Calculations on Tl4PbTe3 in I4/mcm with revPBE+D3 yield a heat of formation of -0.31 eV atom⁻¹.

With rVV10, we obtain for L21 Ru$_2$VGe a heat of formation of -0.29 eV atom⁻¹.

With PBE0, we obtain for LiYbW$_2$O$_8$ in P2/c a heat of formation of -2.50 eV atom⁻¹.

Calculations on Ta$_5$Ge$_3$ in I4/mcm (geometry: r2SCAN) with RPA yield a heat of formation of -0.43 eV atom⁻¹.

With PBE, we obtain for alpha-indium monochloride a heat of formation of -0.87 eV atom⁻¹. In the lab, it shows a formation enthalpy of -44.6 kcal/mol (single crystal, 298 K).

With RPA, we obtain for Heusler Co$_2$TiAl (geometry: r2SCAN) (remark: from ferromagnetic hcp Co and hcp Ti) a heat of formation of -0.48 eV atom⁻¹. As measured, it has a formation enthalpy of -220 kJ/mol (powder, 298 K, high-temperature direct synthesis calorimetry).

Calculations on tetragonal TiRh with OFR2 yield a heat of formation of -0.75 eV atom⁻¹. In the lab, TiRh (phase not stated) shows a formation enthalpy of -143 kJ/mol (calorimetry at 1400 K, high-temperature mixing calorimetry).

With PBE0, we obtain for ilmenite iron titanium trioxide in R$\bar{3}$ a heat of formation of -2.59 eV atom⁻¹. As measured, it has a formation enthalpy of -1237 kJ/mol (298 K, Kubaschewski's thermochemical tables).

Calculations on scheelite lutetium lithium fluoride with optB86b-vdW yield a heat of formation of -3.85 eV atom⁻¹.

Calculations on sodium metaborate (NaBO$_2$) in R$\bar{3}$c with BEEF-vdW, with its ensemble's spread yield a heat of formation of -2.29 eV atom⁻¹. Experimentally, NaBO2 (R-3c) has a formation enthalpy of -977 kJ/mol (298 K).

With r2SCAN+D4, we obtain for Heusler Co2TiSn in Fm-3m a heat of formation of -0.40 eV atom⁻¹. In the lab, it shows a formation enthalpy of -154 kJ/mol (powder, 298 K, high-temperature direct synthesis calorimetry).

Calculations on Pd$_3$Pb in Pm$\bar{3}$m with rVV10 yield a heat of formation of -0.26 eV atom⁻¹. When it is measured, the formation enthalpy is -118 kJ/mol (give or take 0.032, by direct synthesis calorimetry).

With PBE+D3, we obtain for β-yttrium(III) fluoride a heat of formation of -4.17 eV atom⁻¹. In experiments on it, the formation enthalpy is -1718.8 kJ/mol (298 K).

Calculations on xenotime terbium(III) phosphate with BEEF-vdW yield a heat of formation of -3.04 eV atom⁻¹. In the lab, it shows a formation enthalpy of -1969 kJ/mol (powder, 298.15 K, oxide-melt solution calorimetry).

Calculations on 1T-hafnium(IV) telluride in P$\bar{3}$m1 with RPBE (remark: it relaxed far from the starting structure) yield a heat of formation of -0.85 eV atom⁻¹.

With revTPSS, we obtain for 1T-germanium(II) iodide (remark: it relaxed far from the starting structure) a heat of formation of -0.33 eV atom⁻¹. Experimentally, GeI2 (P-3m1) has a formation enthalpy of -88.002 kJ/mol (298 K).